Simulation summary

| Crystal | Space group | System | observed | Functional | Remark | Result |
|---|---|---|---|---|---|---|
| niobium gallium fluoride NbGaF6 | #149 | biaxially strained by +1.6% in the (0001) plane | - | r2SCAN | doubtful: it relaxed to a cell whose proportions differ from the given one's by over 8% | wavenumber of the lowest-lying optical phonon at the Brillouin zone centre (negative if imaginary) -51.90 cm-1; one-third of the trace of the high-frequency dielectric tensor 2.502; static refractive index n(0) averaged over directions 1.582; birefringence (ne − no) 0.063 |
| BiAsSeTe2 | P2/m | - | - | TASK | - | electron band mass 0.14 m_0 |
| intermetallic Pt2CuGa2 | #164 | - | - | TM | doubtful: the cell isn't fully relaxed | E_form -0.4 eV per atom |
| ordered Mg0.5Cd0.5CaO2 | #160 | - | - | HSE06 | - | computed band-gap energy 3.0 eV |
| ZnCd2SeTe2 | #119 | under +2.4% shear between [001] and [100] | - | PBEsol | without LO-TO splitting | highest phonon wavenumber at q = 0 (without LO–TO splitting) 186 cm-1 |
| PbHgSeTe | P-6m2 | - | - | LDA | - | computed band-gap energy 0.0 eV |
| NiAs-type ScTe | P63/mmc | -1% uniaxial strain along [1-100] | - | HISS | - | computed band-gap energy 0.0 eV |
| magnesium cadmium oxide Mg2CdO3 | #164 | +1.6% (10-10) biaxial strain, out-of-plane dimension fixed | - | PBEsol | - | computed smallest valence-to-conduction band gap at the same k-point 1.953 eV |
| HfVSi2O7 | C2 | at 4.5 GPa | - | PET-OMat-S (machine-learned potential) | - | wavenumber of the lowest-lying optical phonon at the Brillouin zone centre (negative if imaginary) 129.0 cm-1 |
| ordered Si0.5Ge0.1Sn0.4 | #119 | - | - | PBEsol | - | polycrystalline shear modulus in the Voigt-Reuss-Hill approximation 40.46 GPa; E_VRH 100.4 GPa; elastic stiffness c11 124.1 GPa; elastic stiffness c12 23.52 GPa; elastic stiffness c13 45.17 GPa |
| KBrF2 | #194 | - | - | r2SCAN | - | direction-averaged hole mass mh (harmonic mean) 2.269 m_0 |
| lanthanum ruthenium nickel phosphide LaRuNiP2 | #119 | - | - | r2SCAN-L | - | E_form -1.0 eV per atom |
| ZrSi2-type HfGe2 | - | biaxially strained by +0.75% in the (001) plane | unstrained HfGe2 (Cmcm): volume 18.03 Å³/atom (diffraction) | r2SCAN+D3(BJ)-ATM | - | volume 18 Å^3/atom |
| ordered Ga0.5Al0.5As0.75P0.25 | #160 | - | - | LDA | - | volume 22 Å^3/atom |
| TaLuN2O | #26 | - | - | AM05 | - | computed smallest valence-to-conduction band gap at the same k-point 2.018 eV |
| GaRbSbH | #156 | - | - | PBEsol | - | electron band mass 0.06 m_0 |
| Ga5P2As3 | C2 | on the lattice of In5P2As3 | - | GFN1-xTB (tight binding) | - | wavenumber of the lowest-lying optical phonon at the Brillouin zone centre (negative if imaginary) 77.00 cm-1 |
| Rb4HClBr2 | #10 | - | - | MACE-MPA-0 (machine-learned potential) | - | polycrystalline shear modulus in the Voigt-Reuss-Hill approximation 7.24 GPa; E_VRH 18.72 GPa; VRH Poisson's ratio 0.292; aggregate compressional wave velocity VP 2.861 km s⁻¹; speed of sound (shear waves, polycrystal) 1.551 km s⁻¹; elastic Debye temperature θD 154.5 K |
| W2IrPt | P4/mmm | - | - | PET-OMat-S (machine-learned potential) | - | wavenumber of the lowest-lying optical phonon at the Brillouin zone centre (negative if imaginary) 91.23 cm-1 |
| palladium silicide PdSi2 | #58 | - | - | MACE-MPA-0 (machine-learned potential) | - | polycrystalline shear modulus in the Voigt-Reuss-Hill approximation 39.84 GPa; E_VRH 109.5 GPa; VRH Poisson's ratio 0.374; aggregate compressional wave velocity VP 5.951 km s⁻¹; speed of sound (shear waves, polycrystal) 2.670 km s⁻¹; elastic Debye temperature θD 355.1 K |
| CaHgAsCl | R-3m | - | - | HSE06+D3(BJ) | - | volume 24 Å^3/atom |
| barium copper sulfide Ba2Cu3S5 | #65 | biaxially strained by +1% in the (001) plane | - | PBEsol | - | distance from S to its farthest first-shell neighbor 2.414 Å; perpendicular strain ε⊥ along the (001) normal -0.636 % |
| zirconium molybdenum silicide ZrMo2Si6 | #21 | - | - | r2SCAN | doubtful | ρ(300 K) 67 μΩ·cm |
| L12 InPt3 | - | - | - | HSE06 | - | wavenumber of the lowest-lying optical phonon at the Brillouin zone centre (negative if imaginary) 105.2 cm-1 |
| lanthanum yttrium molybdenum nitride LaYMo2N6 | #38 | - | - | r2SCAN | - | distance from Y to its farthest first-shell neighbor 2.518 Å |
| AgLuFr2I3Br3 | #42 | - | - | r2SCAN+SOC | - | electron band mass 0.27 m_0 |
| tantalum niobium carbide TaNb2C2 | #166 | - | - | vdW-DF-cx | - | volume 13 Å^3/atom |
| zinc-blende CdSe | - | - | band gap 1.7 eV (sphalerite, 300 K, direct) | r2SCAN-L | - | computed smallest valence-to-conduction band gap at the same k-point 0.838 eV |
| In3PAs2 | #119 | - | - | MS0 | - | volume 28 Å^3/atom |
| intermetallic Au3Zn | #187 | - | - | PBEsol | - | elastic stiffness c13 134.1 GPa; elastic stiffness c33 236.7 GPa; elastic stiffness c44 36.39 GPa; Drude ħω_p (rms average over x, y and z) 7.636 eV; Drude plasma frequency for light polarized in the basal plane 7.672 eV; c-axis Drude plasma frequency 7.564 eV |
| intermetallic TiIrPt | #194 | - | - | RPA@r2SCAN | - | E_form -0.8 eV per atom |
| CaMgS2 | Cmcm | - | - | PBEsol | - | computed smallest valence-to-conduction band gap at the same k-point 2.935 eV |